{"formula": "orthorhombic Fe2Co3Pt3", "sg": "#69", "xc": "DFT-r2SCAN", "energy of formation [eV/atom]": -0.22}
{"formula": "tetragonal La2Rh2In", "sg": "#127", "xc": "PET-OMAD-S (machine-learned potential)", "energy of formation [eV/atom]": -0.71}
{"formula": "trigonal RhCo", "sg": "#156", "xc": "MACE-MPA-0 (machine-learned potential)", "energy of formation [eV/atom]": 0.07}
{"formula": "trigonal ZrSiC2", "sg": "#156", "xc": "DFT-r2SCAN", "energy of formation [eV/atom]": -0.19}
{"formula": "MnFePtNi", "sg": "Pmmm", "xc": "r²SCAN+rVV10", "remark": "doubtful: it includes the strain energy of another functional's geometry", "energy of formation [eV/atom]": -0.29}
{"formula": "CsCl-type TiCo", "xc": "MACE-MPA-0 (machine-learned potential)", "energy of formation [eV/atom]": -0.39, "lab value": "formation enthalpy -82.6 kJ/mol, or -0.428 eV/atom (298 K, direct synthesis calorimetry)"}
{"formula": "rhombohedral Li4NiHg2Sn", "sg": "#160", "xc": "WC", "remark": "doubtful: it includes the strain energy of another functional's geometry", "energy of formation [eV/atom]": -0.36}
{"formula": "Ni2Co21B6", "sg": "Fm-3m", "xc": "MACE-MPA-0 (machine-learned potential)", "energy of formation [eV/atom]": -0.13}
{"formula": "ZrPtSSe3", "sg": "P3m1", "xc": "DFT-r2SCAN", "remark": "doubtful: it includes the strain energy of another functional's geometry", "energy of formation [eV/atom]": -1.05}
{"formula": "AgAuSe", "sg": "Cmcm", "xc": "PW91", "remark": "doubtful: it includes the strain energy of another functional's geometry", "energy of formation [eV/atom]": 0.04}
{"formula": "FeNiSSe", "sg": "Pmm2", "xc": "rev-vdW-DF2", "energy of formation [eV/atom]": -0.41}
{"formula": "trigonal Hf3Nb2Te10", "sg": "#164", "xc": "PBE+D3(BJ)", "energy of formation [eV/atom]": -0.64}